How well do first-principles methods describe MnFeCoSn (F-43m)?

Lattice constant a. Calculations give 5.881 Å with GGA-PBEsol. Measurements give 5.999 Å (powder XRD).

Net moment. Calculations give 1.022 μB/atom with optB88-vdW, 1.024 μB/atom with GGA-PBE, 1.033 μB/atom with DFT-LDA, 1.512 μB/atom with r²SCAN and 1.023 μB/atom with GGA-PBEsol. Experiment gives 1.025 μB (saturation moment per atom, 5 K, SQUID-VSM magnetometry).